First-principles data

Compound, Symmetry, Case, Theory, Calculated smallest direct gap [eV], experimental value
monoclinic ordered W0.5Mo0.5S2, Cm, "2D slab, 1 layer", HSE06@PBE, 2.349, "bulk W0.5Mo0.5S2 (alloy, 2H, P63/mmc): smallest direct gap = 1.94 eV (80 K, reflectance spectroscopy)"
monoclinic Hf3S5Se, Cm, -, HSE06@PBE, 1.720, "Hf3S5Se (alloy, P-3m1): band gap = 1.73 eV (300 K, optical absorption edge)"
LaY2LuO6, P3m1, -, HSE06@PBE, 6.294, -
trigonal ordered In0.5Ga0.5Sb, P3m1, "(11-20) slab, 8.9 Å film", DFT (LDA), 1.147, "bulk In0.5Ga0.5Sb (alloy, F-43m): band gap = 0.34 eV"
diamond (carbon), -, -, DFT (PBEsol), 5.566, "smallest direct gap = 7.3 eV (diamond, 298 K)"
rutile hafnium oxide, -, "(100) slab, 4.8 Å film", HSE06@PBE, 6.162, bulk HfO2 (phase not stated): smallest direct gap = 5.9 eV
rhombohedral ordered InP0.5As0.5, R3m, "(11-20) slab, 6.4 Å film", PBE+D3(BJ), 0.884, -
orthorhombic Ga2InAs3, Imm2, "(010) slab, 18.7 Å film", DFT (PBE), 0.448, -